{"formula": "ZnHfO3", "sg": "R-3", "xc": "evGW@r²SCAN", "computed bandgap energy [eV]": 6.47}
{"formula": "Sr2GaBiO6", "sg": "C2/m", "xc": "LDA", "computed smallest valence-to-conduction band gap at the same k-point [eV]": 0.713}
{"formula": "ThNF", "sg": "R-3m", "experiment": "band gap 3.0 eV (approximate experimental value)", "xc": "r²SCAN", "computed bandgap energy [eV]": 2.58}
{"formula": "chalcostibite CuSbS2", "sg": "Pnma", "case": "(100) biaxial strain, ε = -1.2%", "experiment": "unstrained CuSbS2 (orthorhombic chalcostibite, Pnma): smallest direct gap 1.41 eV (powder, UV-VIS-NIR diffuse reflectance)", "xc": "N12-SX", "computed smallest valence-to-conduction band gap at the same k-point [eV]": 1.759}
{"formula": "TaRuAl", "sg": "I4mm", "case": "same cell size and shape as MoRuAl", "xc": "HSE06", "computed bandgap energy [eV]": 0.00}
{"formula": "Hf2Si", "sg": "I4/mcm", "case": "uniaxial strain ε = +1% along [110]", "xc": "r²SCAN+SOC", "volume [Å^3/atom]": 18.6}
{"formula": "Ca2OS", "sg": "R-3m", "xc": "PBEsol", "lowest ω_opt(Γ) (< 0 if imaginary) [1/cm]": 164.3, "mean electronic dielectric constant ε∞": 4.831, "isotropically averaged refractive index n(λ → ∞)": 2.198, "Δn (ne − no)": -0.036}
{"formula": "Mg3AsCl3", "sg": "Pm-3m", "xc": "PET-OMAD-S (machine-learned potential)", "volume [Å^3/atom]": 20.7}
{"formula": "L21 MnRh2Al", "xc": "PBEsol", "volume [Å^3/atom]": 13.2}
{"formula": "NiCu4", "sg": "I4/m", "case": "+2.4% biaxial strain in the (001) plane", "xc": "HSE03", "N(E) within ~0.2 eV of EF [states/eV per atom]": 0.316, "energy difference ΔE with respect to the unstrained lattice [meV atom⁻¹]": 5.952, "average of the two in-plane principal stresses (tension taken as positive) [GPa]": 2.914}
{"formula": "alpha-NaBH4", "sg": "F-43m", "xc": "TASK", "computed smallest valence-to-conduction band gap at the same k-point [eV]": 9.332}
{"formula": "LiCuGa2Se4", "sg": "I-4", "case": "+1.5% uniaxial strain along [110]", "xc": "PBEsol", "energy difference ΔE with respect to the unstrained lattice [meV atom⁻¹]": 0.956, "σ_uniaxial (tensile > 0) [GPa]": 0.920}
{"formula": "Ag2GaBTeSe3", "sg": "P1", "xc": "PET-OMAD-S+D3(BJ) (machine-learned potential)", "formation energy from the elements [eV/atom]": -0.12}
{"formula": "Na4Ni5Pd", "sg": "Cm", "xc": "PET-OMat-S (machine-learned potential)", "formation energy from the elements [eV/atom]": 0.29}
{"formula": "Ti5Cu", "sg": "P4/mmm", "xc": "r²SCAN", "out-of-plane (c-axis) ρλ product [10⁻¹⁶ Ω m²]": 14.87}
{"formula": "ZrSn2S3Se3", "sg": "P3m1", "case": "-1% biaxial strain in the (0001) plane", "xc": "LDA", "volume [Å^3/atom]": 22.8}